First-principles data

cubic GaMo₄Te₄Se₄ [#216]
functional: r²SCAN+rVV10
elongation of the equilibrium crystal shape: 1
ECS flatness: 1
dominant facet family's share of the equilibrium crystal shape (ECS) area: 99 %
average surface energy γ_avg of the Wulff particle: 0.495 J/m^2
nanoparticle formation energy (size 5 nm): -0.438 eV atom⁻¹
equilibrium morphology sphericity: 0.81

triclinic Hg₈Zn₃TiTe₁₂ (110) surface [#1]
functional: r²SCAN+rVV10
surface energy: 0.34 J/m^2

monoclinic ordered GeSe₀.₅S₀.₅ [#11]
functional: HSE
calculated direct gap E_g^dir: 1.58 eV
lab value: GeSe0.5S0.5 (alloy, Pnma): smallest direct gap = 1.38 eV (polarised absorption and photoreflectance)

hexagonal DyBeGe [#187]
functional: r²SCAN
shear modulus G: 87 GPa
tensile modulus: 200 GPa

TaWB [Cmcm], (131) surface
functional: r²SCAN
WF: 3.92 eV

trigonal W₂Al [#164]
functional: r²SCAN
density: 14.13 g cm⁻³
energy relative to competing phases: 74 meV per atom
cohesive energy: 6.55 eV atom⁻¹
density of states at the Fermi energy: 0.49 per eV per atom

orthorhombic Sc₂ZnN [#63]
functional: r²SCAN+rVV10
volume per atom: 14.9 A^3/atom

monoclinic MgGa(HPO₄)(PO₄)·2H₂O [#4]
functional: r²SCAN+rVV10
magnetization M: 0.00 μB per atom

cubic C₃As₄ [#215], no spin
functional: r²SCAN
volume per atom: 13.6 A^3/atom

tetradymite-type Sb₂Te₂Se (0001) surface
functional: the study of adsorption in HSE06 (starting from r²SCAN+rVV10's structures)
HSE06 adsorption energy of CO: 0.01 eV

monoclinic Cs₂Zr₃Te₆ [#12]
functional: r²SCAN
calculated energy band gap: 0.00 eV

rhombohedral Lu₃Pt₄ [#148]
functional: r²SCAN
shear modulus G: 35 GPa
tensile modulus: 98 GPa

cubic Laves phase GdRh₂ (211) surface
functional: r²SCAN
WF: 3.77 eV

orthorhombic Rb₂Zn₃S₄ [#72]
functional: r²SCAN
density: 3.81 g cm⁻³
energy relative to competing phases: -25 meV per atom
cohesive energy: 3.13 eV atom⁻¹

trigonal Ge₃Te₂Se [#164]
functional: HSE06+D3
calculated energy band gap: 0.22 eV

HgSnB4C16N16 [P-3m1]
functional: HSE06+D3
ΔE_f: 0.38 eV atom⁻¹

tetragonal Zr₂CuSb₃ [#115]
functional: r²SCAN+rVV10
incompressibility: 101 GPa

Zr2Co2Al [Immm]
functional: r²SCAN
ΔE_f: -0.38 eV atom⁻¹

γ-PbGe₄O₉
functional: HSE
calculated energy band gap: 5.30 eV

monoclinic Ba₅SnMo₄O₁₈ [#5]
functional: HSE
calculated energy band gap: 3.63 eV

orthorhombic Pd₂Se₃ [#63]
functional: r²SCAN+rVV10
volume per atom: 22.7 A^3/atom

HoNiAl [P-62m]
functional: r²SCAN
ΔE_f: -0.62 eV atom⁻¹

orthorhombic BaMg₁₀Al₂ (100) surface [#69]
functional: r²SCAN
WF: 3.61 eV

orthorhombic Dy₂InTe [#63]
functional: r²SCAN+rVV10
density: 8.44 g cm⁻³
energy relative to competing phases: -24 meV per atom
density of states at the Fermi energy: 0.45 per eV per atom

triclinic CoB₁₂S₁₁O₅₄ [#1]
functional: HSE
calculated energy band gap: 2.49 eV

chalcopyrite CdSnP2 [I-42d], (103) surface
functional: r²SCAN+rVV10
surface energy: 0.84 J/m^2

cubic ordered Cd₀.₁₂₅Zn₀.₈₇₅Se [#216]
functional: r²SCAN
volume per atom: 23.5 A^3/atom

monoclinic ScP₅ (100) surface [#11], against: InP
functional: band alignment (HSE06, as a correction to r²SCAN+rVV10)
conduction-band discontinuity ΔE_C with respect to InP (HSE06 hybrid functional): -0.62 eV
E_v(InP) − E_v at the HSE06 level: -0.10 eV
barrier height min(Φ_e, Φ_h) from InP at the HSE06 level: -0.62 eV

orthorhombic Sc₄SiS₂ (011) surface [#63]
functional: r²SCAN
surface energy: 1.09 J/m^2

tetragonal Sr₃Ga₂O₆ [#139]
functional: evGW0
calculated energy band gap: 3.66 eV

orthorhombic ZnIn₂GeN₄ (110) surface [#31]
functional: r²SCAN+rVV10
ionisation energy I at the semilocal level: 5.52 eV
depth of the conduction band minimum below the vacuum level in semilocal DFT: 4.60 eV

Zr6Ni16Ge7 [Fm-3m], (110) surface
functional: RPBE
non-dissociative CO₂ adsorption energy with the RPBE functional: -1.60 eV